First-principles data

Task: estimate the DFT-PBEsol result for RhNiZn2 [P4/mmm, #123] (remark: without LO-TO splitting).
Answer: top optical phonon 280 cm-1

Q: What does r2SCAN+rVV10 give for NbWS2Te2 [P3m1, #156] (remark: without LO-TO splitting)?
A: The top optical phonon is 377 cm-1.

Task: estimate the MACE-MPA-0+D3(BJ) (machine-learned potential) result for SrAuBi [P63/mmc, #194] (remark: without LO-TO splitting).
Answer: top optical phonon 126 cm-1

Task: estimate the DFT-PBEsol result for L-Mg2NF (-2% isotropic strain within the (110) plane) (remark: without LO-TO splitting).
Answer: top optical phonon 592 cm-1

Task: estimate the BEEF-vdW result for Li2MgZnBi2 [P-4m2] (on the lattice of Li2MgZnSb2) (remark: without LO-TO splitting).
Answer: top optical phonon 283 cm-1

Q: What does AM05 give for BaSrNb2O6 [Fm-3m] (at 7.5 GPa) (remark: without LO-TO splitting)?
A: The top optical phonon is 786 cm-1.

Q: What does DFT-PBEsol give for LiRhSe2 [P-3m1] (remark: without LO-TO splitting)?
A: The top optical phonon is 310 cm-1.

Task: estimate the r2SCAN+D3(BJ) result for GeCl3 [R-3, #148] (fixed SiCl3 cell) (remark: without LO-TO splitting).
Answer: top optical phonon 431 cm-1

Q: What does DFT-PBEsol give for zinc orthosilicate-III (-1% isotropic strain within the (010) plane) (remark: without LO-TO splitting)?
A: The top optical phonon is 1000 cm-1.

Q: What does DFT-PBEsol give for ZrPtZn [P-62m, #189] (fixed ZrPtAl cell) (remark: without LO-TO splitting)?
A: The top optical phonon is 204 cm-1.

Q: What does DFT-r2SCAN give for B3 aluminium phosphide (-1.5% isotropic strain within the (111) plane) (remark: without LO-TO splitting)?
A: The top optical phonon is 453 cm-1.
In experiments on unstrained AlP (F-43m), the zone-centre TO phonon is 13.2 THz.

Q: What does DFT-r2SCAN give for GaAlB3N5 [R3m, #160] (5 GPa) (remark: without LO-TO splitting)?
A: The top optical phonon is 1254 cm-1.

Task: estimate the r2SCAN+D3(BJ) result for ZrSn2S2Se4 [P3m1] (remark: without LO-TO splitting).
Answer: top optical phonon 324 cm-1

Task: estimate the HISS result for La5LuIn2N2 [I4/mmm, #139] (remark: without LO-TO splitting).
Answer: top optical phonon 409 cm-1

Q: What does DFT-PBEsol give for Zr3N2 [R-3m, #166] (3 GPa) (remark: without LO-TO splitting)?
A: The top optical phonon is 505 cm-1.

Q: What does PET-MAD-S 1.6 (machine-learned potential) give for cubic calcium zirconium hexafluoride (remark: without LO-TO splitting)?
A: The top optical phonon is 620 cm-1.
When it is measured, the highest zone-centre phonon is 637 cm⁻¹ (powder, 295 K, micro-Raman).

Task: estimate the PET-OMat-S (machine-learned potential) result for Ge4SSeTe2 [R3m, #160] (-0.5% isotropic strain within the (0001) plane) (remark: without LO-TO splitting).
Answer: top optical phonon 234 cm-1

Q: What does DFT-HSE06 give for CaCuRuGe2 [I-4m2, #119] (remark: without LO-TO splitting)?
A: The top optical phonon is 251 cm-1.

Q: What does DFT-r2SCAN give for rutile hafnium dioxide (-2% isotropic strain within the (001) plane) (remark: without LO-TO splitting)?
A: The top optical phonon is 851 cm-1.
As measured, unstrained HfO2 (P21/c) has a highest zone-centre phonon of 773 cm⁻¹ (Raman scattering).

Q: What does DFT-r2SCAN give for Cd2Zn3S3Se2 [Imm2, #44] (+3% isotropic strain within the (010) plane) (remark: without LO-TO splitting)?
A: The top optical phonon is 298 cm-1.

Task: estimate the DFT-PBEsol result for SnSiO4 [Cmmm, #65] (remark: without LO-TO splitting).
Answer: top optical phonon 826 cm-1

Task: estimate the GFN1-xTB (tight binding) result for CaF2-type cobalt disilicide ([110]–[001] shear strain: +4.5%) (remark: without LO-TO splitting).
Answer: top optical phonon 344 cm-1

Q: What does PET-OMAD-S (machine-learned potential) give for MgCdSeS [Pmm2, #25] (-0.75% isotropic strain within the (001) plane) (remark: without LO-TO splitting)?
A: The top optical phonon is 268 cm-1.

Task: estimate the HISS+SOC result for HfPdAgAl [F-43m] (remark: without LO-TO splitting).
Answer: top optical phonon 228 cm-1

Task: estimate the MACE-MPA-0 (machine-learned potential) result for LuTiNO2 [I212121, #24] (remark: without LO-TO splitting).
Answer: top optical phonon 773 cm-1

Task: estimate the DFT-r2SCAN result for Zn2STe [R3m, #160] (remark: without LO-TO splitting).
Answer: top optical phonon 326 cm-1

Q: What does PET-OMAD-S (machine-learned potential) give for orthorhombic nickel monogermanide (under uniaxial strain of +2% in the [001] direction) (remark: without LO-TO splitting)?
A: The top optical phonon is 275 cm-1.

Q: What does DFT-PBEsol give for Pt2SiGe3 [P3m1, #156] (fixed Sn2SiGe3 cell) (remark: doubtful: a control may not isolate what it is meant to, or may not be quite as described; without LO-TO splitting)?
A: The top optical phonon is 349 cm-1.

Task: estimate the MACE-MPA-0 (machine-learned potential) result for ScTaIr2 [Cmmm] (remark: without LO-TO splitting).
Answer: top optical phonon 213 cm-1

Q: What does DFT-r2SCAN give for TiGe3O8 [C2/m, #12] (remark: without LO-TO splitting)?
A: The top optical phonon is 837 cm-1.

Task: estimate the DFT-PBEsol result for BaMgAlSn2 [I-4m2, #119] (remark: without LO-TO splitting).
Answer: top optical phonon 238 cm-1

Q: What does DFT (LDA) give for Au3NbTe4 [P-43m] (remark: without LO-TO splitting)?
A: The top optical phonon is 227 cm-1.